First-principles data

| compound | space group | case | method | remark | result | lab value |
|---|---|---|---|---|---|---|
| VPd2Cu | P4/mmm | - | LDA | - | density of states within about 0.2 eV of the Fermi level 0.903 states/eV per atom | - |
| Ba2In2O5 | Pmm2 | neutral missing Ba atom (VBa), 36-atom supercell | HSE06 | doubtful: the moment doesn't fit the electron count, so bands are partly filled on this k-mesh | computed widest gap near the Fermi level 1.682 eV; computed gap between filled and empty levels 0.000 eV; net spin moment of the cell 1.5 μB; largest spin moment on one atom 0.575 μB | Ba2In2O5 (Ima2): optical gap 2.94 eV (at an unstated temperature, by diffuse reflectance spectroscopy, on a polycrystal) |
| PbSnSe2 | P4/nmm | (100) surface, 6.5 Å film | r2SCAN | - | ionization potential 4.63 eV | - |
| SnGe4Si | I-4m2 | (100) surface, 6.1 Å layer with hydrogen surface passivation | HSE06 | - | distance between the film's outermost nuclei other than H 4.161 Å; shortest distance between two atoms other than H 2.393 Å | - |
| RhAu4 | - | (101) thin film, ~10 Å slab cut parallel to {531} of the cubic parent structure, with Ag occupying the outermost Au sites | r2SCAN | - | work function 4.68 eV | - |
| Au4Cu3 | I4/mmm | neutral Au-on-Cu antisite (13-fold site), 35-atom cell | HSE06 | - | density of states within about 0.4 eV of the Fermi level 0.236 states/eV per atom | - |
| La4As2TeS | Imma | neutral missing Te atom (VTe), 32-atom supercell | r2SCAN | - | mean outward shift of the defect site's first shell of neighbours -0.044 Å; largest shift of a host atom 0.059 Å | - |
| Ga2Ti2O7 | P21/c | (010) surface, 4.9 Å film | HSE06 | - | surface energy 0.66 J/m2 | - |
| ZnAl | P4/nmm | neutral Al-on-Zn antisite defect (AlZn), Al-rich case, periodic cell with 32 atoms | PBEsol | - | formation energy 0.05 eV | - |
| CoPdNi5 | R3m | (11-20) surface, film thickness 5.0 Å | vdW-DF-C09 | - | computed band gap 0.00 eV | - |
| WSi4C5 | R3m | Sn substituting for Si (site 4 of 4), 1 in 16 | GFN1-xTB (tight binding) | doubtful: the cells may differ in a second way, such as a distortion that only some of them made, so their differences needn't come from the stated change | density of states within about 0.4 eV of the Fermi level 0.198 states/eV per atom | - |
| MgZnHfO4 | Imma | neutral Zn-on-Hf antisite defect (ZnHf), 28-atom cell, chemical potentials of the pure elements | HSE06 | doubtful: it includes the strain energy of another functional's geometry | formation energy 10.80 eV | - |
| Cd3HgZn2Te6 | P3m1 | neutral Hg-on-Te antisite defect (HgTe) (site 4 of 6), 36-atom supercell | r2SCANh | doubtful: differences from other cells or methods may come from unequal k-meshes, smearings or other settings | net spin moment of the cell 2 μB; largest spin moment on one atom 0.154 μB | - |
| MgNbCo2 | P4/mmm | - | r2SCAN | - | computed band gap 0.00 eV | - |
| HfMnIr2 | Pmmm | neutral missing Hf atom (VHf), 32-atom supercell | PBEsol+DMFT | - | largest lasting moment of a d shell in the paramagnet 3.743 μB; largest instantaneous moment of a d shell 3.879 μB | - |
| ZnN6 | C2 | - | PBEsol | - | bulk modulus 17 GPa | - |
| Cu2Al3 | P-3m1 | - | r2SCAN | - | volume 14.5 Å³/atom | - |
| FeCo3Ni4 | R3m | - | MEAM (force field) | - | shear modulus (Hill average) 86.38 GPa; Young's modulus (Hill average) 227.8 GPa; elastic constant C11 336.2 GPa; elastic constant C12 144.3 GPa; elastic constant C13 141.1 GPa; elastic constant C33 356.6 GPa | - |
| fergusonite YNbO4 | - | Re atom occupying an Y lattice site (ReY), 1 out of 8 | r2SCAN+D3(BJ)-ATM | - | net spin moment of the cell 2 μB; largest spin moment on one atom 1.238 μB | - |
| In4Al3As6Sb | Cm | Sn substituting for In (site 1 of 4), 1 in 12 | r2SCAN+rVV10 | doubtful: it includes the strain energy of another functional's geometry | substitution energy 1.37 eV | - |
| PbSnSSe | R-3m | (10-10) surface, film thickness 4.8 Å | PBEsol | doubtful: a label or description may not fit the structure that was computed | ionization potential 4.91 eV | - |
| CuIn5 | I4/mcm | - | WC | - | density of states within about 0.4 eV of the Fermi level 0.370 states/eV per atom | - |
| Co7Cu | Imm2 | - | r2SCAN | - | formation energy 0.04 eV/atom | - |
| NbRu3Ge2 | P4/mmm | (101) surface, film thickness 11.4 Å | optB88-vdW | doubtful: it includes the strain energy of another functional's geometry | surface energy 1.89 J/m2 | - |
| La2Pd2Cu | Immm | neutral missing Cu atom (VCu), 40-atom cell, chemical potentials of the pure elements | HSE06 | doubtful: it includes the strain energy of another functional's geometry | formation energy 1.04 eV | - |
| Sc2MnNiO6 | P21/c | - | HSE06 | not the ground state | magnetic moment 0.50 μB/atom | - |
| Mg2Cd3Zn3O8 | Pm | neutral missing O atom (VO) (site 2 of 8), 32-atom supercell | GW (G₀W₀@r2SCAN) | - | computed widest gap near the Fermi level 1.590 eV; computed gap between filled and empty levels 1.590 eV | - |
| ScCuZnAl | F-43m | Mn substituting for Sc, 1 in 8 | r2SCAN | - | density of states within about 0.4 eV of the Fermi level 0.278 states/eV per atom; spin polarisation near the Fermi level 1.78 %; net spin moment of the cell 4.551 μB; largest spin moment on one atom 3.881 μB | - |
| Cd2TeSe | P-4m2 | - | BLYP | doubtful: the gap is so narrow that the bands may be inverted | hole mass (harmonic mean over directions) 0.082 m_e | - |
| Ca3Ag6SnSi5 | Fmm2 | - | r2SCAN | - | mean distance from Sn to its 5 nearest neighbours 2.723 Å | - |
| Hf4NiSn | P4/mcc | Ge substituting for Sn, 1 in 4 | rev-vdW-DF2 | - | density of states within about 0.4 eV of the Fermi level 1.048 states/eV per atom | - |
| CsAsH2 | Cm | (010) surface, 11.9 Å film | r2SCAN | - | ionization potential 3.59 eV | - |